DFT results

crystal, symmetry, case, method, remark, result, measured
tetragonal Al3AuPd2, P4/mmm, at the lattice parameters of Pd2NiAl3, DFT-r2SCAN, -, resistivity from phonons at 300 K (in the basal plane) 5.784 μΩ cm; resistivity from phonons at 300 K (along c) 6.764 μΩ cm; electron-phonon coupling constant λ 0.336; electrons' mean free path at 300 K 19.46 nm, -
alpha-Sn, Fd-3m, under biaxial strain of +0.5% in the (110) plane, DFT (LDA), -, volume 34 Å³/atom, unstrained Sn (Fd-3m): volume 34.19 Å³/atom (diffraction)
orthorhombic TlLiI2, Cmcm, -, DFT-HSE06, -, formation energy -1.1 eV/atom, -
PtAg3, Pm-3m, "+3% uniaxial strain along [111], other dimensions held", AM05, -, "density of states within about 0.2 eV of the Fermi level 0.314 states/eV per atom; mean Fermi velocity 8.757 10⁵ m/s; energy relative to the unstrained cell 9.095 meV/atom; uniaxial stress, positive in tension 6.169 GPa", -
orthorhombic CoSi2, Cmce, -, DFT-HSE06, -, calculated band gap 0.0 eV, -
rhombohedral NbS2, R-3m, 1.5 GPa, GFN1-xTB (tight binding), -, calculated band gap 0.0 eV, "NbS2 (P63/mmc) at ambient pressure: band gap 0 eV (a metal, no gap)"
antiperovskite SnBa3O, -, -, DFT-PBEsol, -, lowest optical phonon at the zone centre (negative if imaginary) 40.28 cm⁻¹, -
rhombohedral LaCa2O2, R-3m, -, r2SCAN+D3(BJ), -, density 4.306 g/cm³; mean distance to the nearest neighbour 2.396 Å; lattice constant a 3.483 Å; lattice constant c 27.65 Å; mean distance from the O site to its 6 nearest neighbours 2.485 Å, -
rhombohedral ordered ZnS0.2Se0.8, R3m, -, DFT (LDA), -, volume 21 Å³/atom, -
TaAu, Cmme, at 20 GPa, DFT-r2SCAN, -, lattice constant a 3.723 Å; lattice constant b 4.113 Å; lattice constant c 8.435 Å; density 19.44 g/cm³; mean distance to the nearest neighbour 2.772 Å; shortest distance from Ta to its first shell of neighbours 2.772 Å, -
Al6AsPS4, C2/m, -, r2SCAN+SOC, -, calculated band gap 0.0 eV, -
hexagonal NiBaSe3, P63/mmc, -, DFT-r2SCAN, -, density 5.838 g/cm³; mean distance to the nearest neighbour 2.619 Å; lattice constant a 6.831 Å; lattice constant c 6.095 Å; mean distance from the Se site to its 2 nearest neighbours 2.419 Å, -
tetragonal Ga2Co2LaB, P4/mmm, -, DFT-PBEsol, -, density of states within about 0.2 eV of the Fermi level 0.563 states/eV per atom; spin polarisation near the Fermi level 24.97 %; largest spin moment on one atom 0.647 μB, -
tetragonal Ir6RuZr, P4/mmm, -, MACE-MPA-0 (machine-learned potential), -, shear modulus (Hill average) 179.5 GPa; Young's modulus (Hill average) 453.9 GPa; elastic constant C11 565.7 GPa; elastic constant C12 161.7 GPa; elastic constant C13 228.7 GPa; elastic constant C33 520.8 GPa, -
tetragonal MgAs2, I4122, [110]–[001] shear strain: +5.4%, DFT-PBEsol, -, energy relative to the unstrained cell 4.821 meV/atom; shear stress 1.201 GPa, -
orthorhombic PdWNbZr, Immm, uniaxial [010] strain of +1%, HSEsol, -, "density of states within about 0.2 eV of the Fermi level 0.593 states/eV per atom; energy relative to the unstrained cell 1.013 meV/atom; uniaxial stress, positive in tension 1.713 GPa", -
tetragonal In2AgNb, P4/mmm, -, r2SCAN+SOC, -, density of states within about 0.2 eV of the Fermi level 0.270 states/eV per atom; mean Fermi velocity 5.900 10⁵ m/s, -
orthorhombic ordered In0.2Ga0.4Al0.4N, Imm2, -, DFT-PBEsol, -, mean electronic relative permittivity 5.769; long-wavelength refractive index (mean over directions) 2.402, -
B2 ZnRh, -, at the lattice parameters of RhAl, DFT-PBEsol, -, electron-phonon coupling constant λ 0.193; electrons' mean free path at 300 K 16.36 nm, -
GeTe2, Fdd2, -, rev-vdW-DF2, -, volume 37 Å³/atom, -
rhombohedral Ga4In3P6As, R3m, under biaxial strain of +3% in the (0001) plane, DFT-HSE06, -, volume 24 Å³/atom, -
cubic InCoIrSc, F-43m, -, DFT-HSE06, -, density of states within about 0.2 eV of the Fermi level 0.144 states/eV per atom; shear modulus (Hill average) 94.11 GPa; Young's modulus (Hill average) 238.3 GPa; elastic constant C11 262.5 GPa; elastic constant C12 123.5 GPa; elastic constant C44 115.3 GPa, -
hexagonal AlScB4, P6/mmm, "SL with (m, n) = (2, 2)", DFT-r2SCAN, -, density of states within about 0.4 eV of the Fermi level 0.176 states/eV per atom, -
tetragonal CoRh5, P4/mmm, 1.5 GPa, DFT-r2SCAN, doubtful, density of states within about 0.4 eV of the Fermi level 1.248 states/eV per atom; highest zone-centre vibration of the computed cell 246.1 cm⁻¹, -
monoclinic BiSbAlS4Cl, Cm, at the lattice parameters of BiSbAlS4Br, Hartree-Fock+SOC, -, calculated band gap 7.4 eV, -
InGa5Bi6, P3m1, -2% biaxial strain in the (0001) plane, DFT-r2SCAN, "doubtful: differences from other cells or methods may come from unequal k-meshes, smearings or other settings; without LO-TO splitting", highest zone-center phonon frequency 184 cm-1, -
orthorhombic Ba2GeO4, Ama2, -, vdW-DF-cx, -, volume 18 Å³/atom, -
famatinite (Cu3SbS4), -, under biaxial strain of +1.6% in the (100) plane, r2SCAN+SOC, -, volume 20 Å³/atom, unstrained Cu3SbS4 (I-42m): volume 19.49 Å³/atom (diffraction)
tetragonal Al3Pt4Ti, I4/mmm, at the lattice parameters of TiRu4Al3, DFT-PBEsol, -, density of states within about 0.2 eV of the Fermi level 0.431 states/eV per atom, -
Ti2Pt2GeSn, R3m, -, DFT-PBEsol, doubtful, mean electronic relative permittivity 19.82; long-wavelength refractive index (mean over directions) 4.452, -
monoclinic Ga6P3NSb2, Cm, -, DFT-r2SCAN, doubtful: the cell and its end members may not have kept one structure, energy of mixing from Ga3P2Sb and Ga3N2Sb in the Cm structure 59.96 meV/atom, -
tetragonal PtCoY2B, P4/mmm, -, MS-PBEl, -, density of states within about 0.2 eV of the Fermi level 0.642 states/eV per atom, -